First-principles data

compound, space group, case, method, remark, result, measured
InGa2SbAs2, P3m1, -, r²SCAN, doubtful, density of states within about 0.2 eV of the Fermi level 0.013 states/eV per atom, -
Cs2PtC2, P-3m1, -2.25% (10-10) biaxial strain, PET-OMat-S (machine-learned potential), -, volume 29 Å³/atom, unstrained Cs2PtC2 (P-3m1): volume 28.71 Å³/atom (diffraction)
CoCu3, Pm-3m, -, PBE, -, lowest optical phonon at the zone centre (negative if imaginary) 165.6 cm⁻¹, -
TiN, -, +1.2% (001) biaxial strain, PBE, -, lowest optical phonon at the zone centre (negative if imaginary) 469.6 cm⁻¹, -
CoCl2, -, "nanosheet, uniaxial Δa/a0 = +1.5%, with a the shortest lattice vector", PBEsol, -, lowest optical phonon at the zone centre (negative if imaginary) 156.2 cm⁻¹, -
InN, -, -, PBE, -, density 6.658 g/cm³; mean distance to the nearest neighbour 2.183 Å; lattice constant a 3.580 Å; lattice constant c 5.788 Å; mean distance from the In site to its 4 nearest neighbours 2.185 Å, "density 6.88 g/cm³ (wurtzite, 300 K), a = 3.538, c = 5.704 Å (wurtzite, 295 K, synchrotron powder XRD)"
ordered Sc0.5Ga0.5N, R-3m, -3% [11-20] uniaxial strain, SevenNet-l3i5 (machine-learned potential), -, "energy relative to the unstrained cell 7.054 meV/atom; uniaxial stress, positive in tension -7.726 GPa", -
Pd3Fe, Pm-3m, same cell size and shape as Ni3Fe, PET-OMat-S (machine-learned potential), -, bulk modulus 667 GPa, "Pd3Fe (atomically ordered cubic (Cu3Au type), Pm-3m): bulk modulus 183 GPa (high-pressure powder neutron diffraction)"